Al12WTa3 (Immm), +2% biaxial strain in the (001) plane by r²SCAN → atomic volume 15.9 Å^3/atom
PdCaS2O (Cmcm) by MACE-MPA-0 (machine-learned potential) (remark: without LO-TO splitting) → highest-frequency Γ mode without LO–TO splitting 499 1/cm
ordered In0.5Ga0.5Te0.5S0.5 (Cm), Cm order with 50% unlike pairs by rev-vdW-DF2 → atomic volume 28.8 Å^3/atom
PtNi5Ru4 (Amm2) by PET-OMat-S (machine-learned potential) → lowest zone-centre optic mode frequency (negative when imaginary) 96.67 1/cm
PdTiGe (Pnma), -0.5% biaxial strain in the (100) plane by r²SCAN → a-axis lattice constant 6.434 Å, length of lattice vector b 3.826 Å, c lattice constant 7.517 Å, calculated density 8.146 g/cm³, average nearest-neighbour interatomic distance 2.517 Å, d_min(Ge–first shell) 2.449 Å [observed: PdTiGe (Pnma): a = 6.371, b = 3.857, c = 7.537 Å (X-ray diffraction, on the paper's own axes)]
rock-salt CdS (Fm-3m), +3.6% biaxial strain in the (111) plane, other dimensions held by HSE06 → theoretical minimum direct energy gap 2.058 eV, total energy per atom referenced to zero strain 26.61 meV atom⁻¹, average in-plane stress (tensile positive) 5.692 GPa [observed: unstrained CdS (wurtzite, P63mc): band gap = 2.5 eV (bulk)]
Zr2UO6 (C2/m) by PBEsol+SOC → net magnetic moment μ 0.18 μB/atom
Y2Mn2CSi2 (C2/m), spins ferromagnetic by r²SCAN (remark: doubtful: it includes the strain energy of another functional's geometry) → enthalpy of formation -0.62 eV atom⁻¹
Sc3CoRh2Pt6 (C2/m) by HSE06 → theoretical band gap Eg 0.00 eV
Hg3CoTi4 (P4/mmm) by HSE06 → near-Fermi-level density of states (DOS, window half-width ≈ 0.2 eV) 0.362 states/eV per atom, spin polarization ratio near the Fermi energy 37.86 %, maximum spin magnetic moment on a single atom 1.852 μB
PtIrLaSi2 (P4/nmm) by vdW-DF2 → enthalpy of formation -0.93 eV atom⁻¹
Zn2Ag2Sr3Sb4 (P-3m1), +4.5% shear strain between [1-100] and [0001] by HSE06 → near-Fermi-level density of states (DOS, window half-width ≈ 0.4 eV) 0.032 states/eV per atom
PbI2 (lead(II) iodide), atomically thin sheet, +0.5% biaxial strain in its plane by LDA → electron effective mass 0.23 m_e
PtNi3V6 (Amm2), at 12 GPa by vdW-DF-cx → near-Fermi-level density of states (DOS, window half-width ≈ 0.2 eV) 0.930 states/eV per atom
Ir2MnMg (R-3m) by HSE06 → atomic volume 14.3 Å^3/atom
ordered CsRbTe0.5Se0.5 (P2_1/m) by GGA-PBEsol (remark: doubtful: it relaxed to a cell whose proportions differ from the given one's by over 8%) → enthalpy of formation -1.03 eV atom⁻¹
C14H14I2N2OZn (P-1) by r²SCAN+D3(BJ)-ATM → enthalpy of formation -0.21 eV atom⁻¹
GeCN2 (P6_3/mmc) by r²SCAN0 → theoretical band gap Eg 1.59 eV
Hg3Pt3La2 (Amm2), -2.4% biaxial strain in the (001) plane, other dimensions held by r²SCAN → near-Fermi-level density of states (DOS, window half-width ≈ 0.2 eV) 0.478 states/eV per atom, total energy per atom referenced to zero strain 18.00 meV atom⁻¹, average in-plane stress (tensile positive) -5.494 GPa
Sr2Se3 (P-1) by optB88-vdW → enthalpy of formation -1.67 eV atom⁻¹
Rh2CoIn (I4/mmm) by vdW-DF2 → net magnetic moment μ 0.70 μB/atom
NbMo2TiTe8 (Pmm2) by rev-vdW-DF2 → enthalpy of formation -0.36 eV atom⁻¹
LuLiCs2I6 (P4/mmm), P4/mmm order with 67% unlike pairs by r²SCAN → energy relative to the Fm-3m ordering 28.90 meV atom⁻¹
CrV4Se4 (I4/m) by GGA-PBEsol → enthalpy of formation -0.62 eV atom⁻¹
SrPbAsBr (R3m) by r²SCAN+rVV10 → calculated density 5.800 g/cm³, average nearest-neighbour interatomic distance 2.999 Å, a-axis lattice constant 4.342 Å, c lattice constant 23.66 Å, average As-site bond length (6 nearest neighbors) 3.001 Å
Y2Ru2O7 (Fd-3m), -0.5% uniaxial strain along [001] by HSE06 (remark: doubtful: the cells may be in different spin or electronic states, so their differences needn't come from the stated change) → maximum spin magnetic moment on a single atom 0.066 μB [observed: unstrained Y2Ru2O7 (cubic pyrochlore, Fd-3m): ordered moment = 1.36 μB (for Ru, neutron powder diffraction)]
ordered CdS0.5Se0.5 (P3m1) by SevenNet-l3i5 (machine-learned potential) → elastic stiffness coefficient c44 12.95 GPa, isotropic Poisson ratio (VRH) 0.364, speed of sound (longitudinal, polycrystalline) 3.738 km/s, transverse wave speed cT in a polycrystalline solid 1.729 km/s, θD from the mean sound velocity 190.8 K
Ni7Co (R-3m), on the lattice of Mn7Co by r²SCAN (remark: doubtful: a control may not isolate what it is meant to, or may not be quite as described) → average nearest-neighbour interatomic distance 2.533 Å, average Ni-site bond length (8 nearest neighbors) 2.546 Å
Ga2In4P5As (P3m1), +1.5% uniaxial strain along [1-100] by GGA-PBEsol → total energy per atom referenced to zero strain 1.516 meV atom⁻¹, uniaxial normal stress (compression negative) 1.381 GPa
ordered Sr3Al0.5In0.5O (Fm-3m), +1.5% biaxial strain in the (001) plane, other dimensions held by r²SCAN-L → near-Fermi-level density of states (DOS, window half-width ≈ 0.2 eV) 0.889 states/eV per atom
Fe6IrGa (R-3m) by PBEsol+DMFT → long-time d-shell moment in the paramagnet (maximum over sites) 2.230 μB, largest instantaneous d-shell magnetic moment 2.582 μB
C11H7N (P2_1) by HSE06+D3 → d_min(N–first shell) 1.157 Å, maximum distance from N to its first-shell neighbors 1.157 Å